1. Mn$_{2}$Fe$_{4}$Al$_{3}$In$_{3}$ (I4/mmm): MACE-MPA-0 (machine-learned potential) (remark: doubtful: it relaxed to a cell whose proportions differ from the given one's by over 8%; without LO-TO splitting) top zone-centre optical mode 275 cm-1
2. CuIn$_{4}$AlS$_{8}$ (P$\bar{4}$2m), on the lattice of CuIn4AlSe8: PET-OMat-S (machine-learned potential) lowest Γ-point phonon frequency excluding acoustic modes (imaginary reported as negative) 47.76 cm-1
3. AgCu$_{2}$Cl$_{4}$ (I$\bar{4}$): PET-OMat-S (machine-learned potential) (remark: without LO-TO splitting) top zone-centre optical mode 260 cm-1
4. FeRhAl$_{2}$ (P4/mmm): MACE-MPA-0 (machine-learned potential) G$_{H}$ 117.9 GPa, modulus of elasticity (Hill average) 294.4 GPa, elastic stiffness coefficient c$_{11}$ 318.1 GPa, elastic stiffness coefficient c$_{12}$ 126.7 GPa, elastic stiffness coefficient c$_{13}$ 127.9 GPa, elastic stiffness coefficient c$_{33}$ 353.8 GPa
5. Fr$_{2}$WOCl$_{5}$ (I4mm), at 4 GPa: GGA-PBEsol calculated band gap 0.00 eV
6. LuFClI (R3m), on the lattice of LaFClI: HISS calculated minimum direct band gap 4.728 eV
7. BeCdSn$_{2}$Sb$_{4}$ (I$\bar{4}$): PET-OMAD-S (machine-learned potential) E$_{form}$ 0.03 eV/atom
8. Zr$_{4}$RuCu (Cmmm): GGA-PBEsol E$_{form}$ -0.27 eV/atom
9. Al$_{3}$P$_{2}$As (Imm2): GGA-PBEsol unit-cell parameter a 3.916 Å, lattice parameter b 11.74 Å, unit-cell parameter c 5.535 Å, volumetric mass density 2.842 g/cm3, mean nearest-neighbour distance 2.380 Å, shortest P–X distance (X in the first shell) 2.368 Å
10. B$_{2}$NP (R3m): r²SCAN directional harmonic mean hole mass ⟨1/m$_{h}$*⟩⁻¹ 0.289 mₑ
11. Ti$_{3}$ZnC$_{2}$ MAX phase: MS-B86bl E$_{form}$ -0.72 eV/atom
12. AgRhSe2 (R-3m): HSEsol calculated minimum direct band gap 1.209 eV
13. WRh$_{2}$Cu (Pmmm): r2SCAN+D3(BJ)-ATM volume 13.6 Å³ per atom
14. MgCuGaSe$_{3}$ (Cm): HSE calculated minimum direct band gap 1.351 eV
15. CdGeN2 (I-42d), -0.8% biaxial strain in the (001) plane: r²SCAN calculated minimum direct band gap 1.247 eV
16. Ag$_{2}$ZnSiSe$_{2}$S$_{2}$ (C2): GGA-PBEsol directional harmonic mean hole mass ⟨1/m$_{h}$*⟩⁻¹ 0.820 mₑ, highest Γ-point phonon frequency of the simulation cell 472.0 cm-1, energy of mixing ΔE$_{mix}$ (reference states: Ag$_{2}$ZnSiSe$_{4}$ and Ag$_{2}$ZnSiS$_{4}$, both in space group I$\bar{4}$) 5.016 meV per atom
17. alpha-TiAu: TM volume 16.6 Å³ per atom [expt.: TiAu (Pm-3m): volume 17.23 Å³/atom (diffraction)]
18. CaCdZnTe$_{2}$Se (C2): GGA-PBEsol (remark: without LO-TO splitting) top zone-centre optical mode 235 cm-1
19. BaAuInGa$_{2}$ (Imm2): r²SCAN resistivity ρ at 300 K 21.6 μΩ-cm
20. Ag$_{2}$PbSnCl$_{6}$ (R3): r2SCAN+SOC volume 28.1 Å³ per atom
21. HgB$_{2}$C$_{8}$N$_{8}$ (P$\bar{3}$m1): HSE06+D3(BJ) calculated band gap 6.49 eV
22. BaCuO$_{4}$ (P$\bar{1}$): MS0 (remark: doubtful) directional harmonic mean hole mass ⟨1/m$_{h}$*⟩⁻¹ 2.739 mₑ
23. GeSi6C (P3m1), +0.5% biaxial strain in the (0001) plane: GFN1-xTB (tight binding) volume 19.7 Å³ per atom
24. Sc$_{2}$TiSe$_{4}$ (Cmmm): PET-OMat-S (machine-learned potential) E$_{form}$ -1.51 eV/atom